Computed values

Task: estimate the HSE06+D3 result for SbF$_3$ (Ama2, No. 40).
Answer: computed minimum direct band gap 6.101 eV

Q: What does HSEsol give for CsO3Cl (R3m) (on the lattice of CsO3Br)?
A: The computed minimum direct band gap is 7.265 eV.

Q: What does hybrid DFT (HSE06) give for Cd5SeTe4 (R3m) (-3% biaxial strain in the (0001) plane, other dimensions held)?
A: The computed minimum direct band gap is 1.280 eV, the strain energy E$_s$ is 19.63 meV/atom and the half-trace of the in-plane stress tensor (compression negative) is -3.276 GPa.
Experiment gives unstrained Cd5SeTe4 (alloy, F-43m) a band gap of 1.43 eV (photoluminescence).

Task: estimate the HISS result for LiLa$_2$CuO$_2$S$_2$ (P-4m2, No. 115).
Answer: computed minimum direct band gap 3.811 eV

Q: What does hybrid DFT (HSE06) give for Ba2La2AgAuSe2Te4 (Amm2)?
A: The computed minimum direct band gap is 1.876 eV.

Task: estimate the r²SCANh result for CaMo2O4 (I41/amd) (+3.6% uniaxial strain along [100], other dimensions held).
Answer: computed minimum direct band gap 1.976 eV and largest local spin magnetic moment μ$_{spin}$ 2.305 Bohr magnetons

Task: estimate the optB88-vdW result for γ-InSe (remark: doubtful: the gap is so narrow that the bands may be crossed or inverted).
Answer: computed minimum direct band gap 0.083 eV
Experimentally, InSe (R3m) has a smallest direct gap of 1.35 eV (rhombohedral).

Q: What does hybrid DFT (HSE06) give for Ga$_7$P$_5$As$_2$ (R3m, No. 160) (in the unit cell of Al$_7$P$_5$As$_2$)?
A: The computed minimum direct band gap is 1.936 eV.

Q: What does hybrid DFT (HSE06) give for Ba$_4$SiGeS$_4$Se$_4$ (Pm, No. 6) ([010] axis strained uniaxially by +1.5%)?
A: The computed minimum direct band gap is 3.176 eV.

Task: estimate the MVS result for Ca3PtO4 (I4/mmm).
Answer: computed minimum direct band gap 3.306 eV

Q: What does DFT (PBEsol) give for Cs2MgSnCl6 (Fm-3m)?
A: The computed minimum direct band gap is 3.236 eV.

Q: What does DFT (PBEsol) give for cubic CsK$_2$Sb ((001) in-plane biaxial strain of -2%)?
A: The computed minimum direct band gap is 1.103 eV.
As measured, unstrained CsK2Sb (Fm-3m) has a band gap of 1.0 eV.

Task: estimate the B3PW91 result for Ba$_4$TeSe$_3$ (R-3m, No. 166).
Answer: computed minimum direct band gap 3.213 eV

Task: estimate the hybrid DFT (HSE06) result for SrCaAgAs (F-43m, No. 216).
Answer: computed minimum direct band gap 0.280 eV

Task: estimate the hybrid DFT (HSE06) result for Sn3P4 (P-43m).
Answer: computed minimum direct band gap 1.569 eV

Q: What does HISS+SOC give for Ca$_6$SnSe$_2$S$_6$ (Fm-3m, No. 225)?
A: The computed minimum direct band gap is 2.546 eV, the hole effective mass m$_h$* harmonically averaged over directions is 0.554 m0, the isotropic shear modulus μ (Hill approximation) is 34.41 GPa, the VRH-averaged elastic modulus E is 84.59 GPa, the elastic constant C$_{11}$ is 110.2 GPa and the elastic constant C$_{12}$ is 22.91 GPa.

Q: What does hybrid DFT (HSE06) give for HgCd$_4$Se$_5$ (I-4, No. 82)?
A: The computed minimum direct band gap is 1.127 eV.

Task: estimate the PBEsol+U result for orthorhombic ZrMo$_2$O$_8$ (ε = +2% along [010], all other strain components zero).
Answer: computed minimum direct band gap 3.509 eV

Task: estimate the SCAN result for Al$_2$NP (Cm, No. 8).
Answer: computed minimum direct band gap 0.558 eV

Q: What does HISS give for K$_3$SbSe$_3$ (R3m, No. 160) (in the unit cell of K$_3$SbTe$_3$)?
A: The computed minimum direct band gap is 3.347 eV.

Q: What does DFT (PBEsol) give for LaTaO$_4$ (I4$_1$/a, No. 88)?
A: The computed minimum direct band gap is 4.739 eV.

Task: estimate the DFT (PBEsol) result for Sc$_2$Ga$_2$AlN$_5$ (R3m, No. 160).
Answer: computed minimum direct band gap 2.459 eV

Task: estimate the optB88-vdW result for Ti$_2$PtNiGe$_2$ (P-4m2, No. 115).
Answer: computed minimum direct band gap 0.615 eV

Q: What does DFT-LDA give for TiSnS4 (P-3m1) (+2.25% biaxial strain in the (0001) plane, other dimensions held)?
A: The computed minimum direct band gap is 0.455 eV.